Simulation summary

| Formula | Space group | System | Method | Remark | Result | observed |
|---|---|---|---|---|---|---|
| In4AlP5 | R3m, no. 160 | - | HSE06 hybrid DFT | - | unit-cell parameter a 4.111 Å; c-axis lattice parameter 50.41 Å; mass density 4.328 g/cm³; avg. NN distance rNN 2.493 Å | - |
| BaWF6 | Fm-3m | +2% uniaxial strain along [001], other dimensions held | SevenNet-l3i5 (machine-learned potential) | without LO-TO splitting | highest optical phonon frequency at Γ 585 cm-1 | - |
| RhSn2 | Fm-3m | - | N12 | - | average volume per atom 21.0 Å^3/atom | RhSn2 (I4/mcm): volume = 19.37 Å³/atom (diffraction) |
| PbSi3C6 | Cm, no. 8 | at 10 GPa | r2SCAN meta-GGA | without LO-TO splitting | highest optical phonon frequency at Γ 1111 cm-1 | - |